DFT results

Crystal; Symmetry; Functional; Volume per atom [Å^3/atom]; lab value
Li₂GeSe₃; Cmc2₁; r2SCAN; 24; -
Ba2CuUO6; I4/m; HSE06; 15; -
Cu₄HgIn; F4̄3m; r2SCAN; 15; -
CaRhIn; Pnma; r2SCAN; 22; -
Pd₂Tl; Pnma; r2SCAN; 17; -
Fe₃GaAl; R3̄m; r2SCAN; 14; -
Li2BeSiO4; Pc; r2SCAN; 9; volume = 8.88 Å³/atom (diffraction)
SrMg2Ga2N4; Cm; r2SCANh; 13; -
ScHf3N4; Pm-3m; r2SCAN; 11; -
Pb4Sb3; R-3m; rev-vdW-DF2; 33; -
Y₂Ni₂Ga; Immm; r2SCAN; 18; -
cadmium chromium selenide spinel; -; r2SCAN+rVV10; 22; volume = 22.12 Å³/atom (diffraction)
Ti₄VGe₃; P6₃22; r2SCAN; 16; -
Zn₃BeS₄; R3m; r2SCAN+rVV10; 18; -
gamma-tin(IV) nitride; -; r2SCAN; 13; -
K3TaO4; Fmm2; HSE06; 19; -
Sc₃InS₆; I4₁/amd; r2SCAN; 23; -
BaAg₄Te₃; Cmcm; r2SCAN+rVV10; 29; -
Ti₃PtN; R3̄c; r2SCAN; 14; -
thortveitite-type In2Ge2O7; C2/m; r2SCAN; 13; volume = 12.73 Å³/atom (300 K, diffraction)
TaOs₂; I4₁/amd; r2SCAN; 15; -
Mo₂SbAs₃O₁₂; Pm; r2SCAN; 14; -
Ni₂Ir; Cmcm; r2SCAN; 12; -
raspite (PbWO4); P21/c; r2SCAN+rVV10; 15; volume = 14.89 Å³/atom (diffraction)